DFT results

r²SCAN+D3(BJ) run on GaN, (110) film, about 10 Å thick, with Al for the outermost Ga finished: IP = 5.69 eV
rigid-ion Morse (force field) run on Zn₂Ti₃O₈ (space group R3̄m, no. 166), (0001) slab, 4.7 Å thin film finished: surface energy = 0.69 J/m^2
DFT-PBEsol run on GaAlPSb (space group P3m1, no. 156), cadmium substituting for aluminum (Cd_Al), doped with 11.1% cadmium finished: a = 4.073 angstrom, unit-cell parameter c = 6.848 angstrom, average distance from the dopant site to its 4 nearest neighbors = 2.649 angstrom, lattice volume change on a per-atom basis = 0.347 %
DFT-PBEsol run on ZnGeN₂ (space group R3̄m, no. 166) (remark: doubtful) finished: one-third of the trace of the high-frequency dielectric tensor = 8.645, polarization-averaged long-wavelength refractive index = 2.940; vs lab value: ZnGeN2 (alloy, P63mc): refractive index = 2.35 (film, at 632.8 nm, rutile prism coupling)
DFT-PBEsol run on TaMn2 (space group P63/mmc), (10-10) surface, 12.3 Å film (remark: doubtful) finished: DOS near EF (about ±0.2 eV) = 1.462 states/eV per atom
DFT-PBE run on Ta (space group Im-3m) finished: DOS near EF (about ±0.4 eV) = 1.308 states/eV per atom
DFT (LDA) run on Hf2CN (space group R-3m), Ti substituting for Hf, 7.14% Ti finished: DOS near EF (about ±0.4 eV) = 0.237 states/eV per atom
r²SCAN+D3(BJ)-ATM run on In₄S₅Se (space group C2, no. 5), neutral selenium-on-sulfur antisite defect (Se_S) (site 1 of 3), 40-atom cell, chemical potentials of the pure elements finished: E_f = 0.36 eV
DFT-PBE run on Hf2SnPbSi4O16 (space group Imm2) finished: electron effective mass m* = 0.37 m0
DFT-PBE run on Zr₄Al₂CN (space group P3̄m1, no. 164), neutral interstitial aluminum (Alᵢ), 32-atom cell, chemical potentials of the pure elements (remark: doubtful: it includes the strain energy of another functional's geometry) finished: E_f = -0.14 eV
WC run on Hf₂Ta₂VC₅ (space group R3m, no. 160) finished: DOS near EF (about ±0.4 eV) = 0.320 states/eV per atom
HSE06@PBE run on Sr₂MgWO₆ (space group I4/m, no. 87), (1 0 0) slab, 5.5 Å thin film finished: IP = 6.06 eV